Computed values

DFT-HSE06 run on α-cristobalite silicon dioxide (space group P41212, #92) finished: theoretical electronic band gap = 7.4 eV [lab value: SiO2 (phase not stated): band gap = 9.0 eV (indirect)]
DFT-PBEsol run on (110)-oriented gamma-titanium aluminide surface (space group P4/mmm, #123), thickness t = 7.9 Å finished: theoretical electronic band gap = 0.0 eV [lab value: bulk TiAl (phase not stated): band gap = 0 eV (metallic, no gap)]
HSE03 run on rhombohedral PbZnSe2 (space group R3m, #160), 2D sheet, 4-layer stack finished: theoretical electronic band gap = 0.9 eV
SCAN run on orthorhombic ZrSc5GaTe2 (space group Amm2, #38) finished: theoretical electronic band gap = 0.0 eV
DFT-PBEsol run on (11-20)-oriented rhombohedral magnesium zirconate surface (space group R3c, #161), thickness t = 10.7 Å finished: theoretical electronic band gap = 3.8 eV
DFT (LDA) run on tetradymite-type Bi2SeTe2 (space group R-3m), sheet, 2 layers finished: theoretical electronic band gap = 0.5 eV [lab value: bulk Bi2SeTe2 (kawazulite, rhombohedral tetradymite-type, R-3m): band gap = 0.3 eV (single crystal, 295 K, infrared reflectance with Kramers-Kronig analysis)]
DFT (LDA) run on sodium bismuthide, slab cut parallel to the (110) plane, approximately 13 Å thick, with Au on the outermost Na sites finished: theoretical electronic band gap = 0.0 eV
DFT-PBEsol run on LaAgO2 (space group R-3m), (11-20) surface, 5.7 Å film finished: theoretical electronic band gap = 2.2 eV
HSE06@PBE run on (100)-oriented tetragonal CaPbB4C4 surface (space group I422, #97), thickness t = 5.4 Å finished: theoretical electronic band gap = 1.2 eV
WC run on AuIn2, slab cut parallel to the (110) plane, approximately 9 Å thick, with Li on the outermost Au sites finished: theoretical electronic band gap = 0.0 eV
DFT (LDA) run on monoclinic Hf2ZrSe6 (space group C2/m, #12), 2D sheet, 1-layer-thick film finished: theoretical electronic band gap = 0.3 eV
DFT-HSE06 run on tin carbide, 2D sheet finished: theoretical electronic band gap = 2.0 eV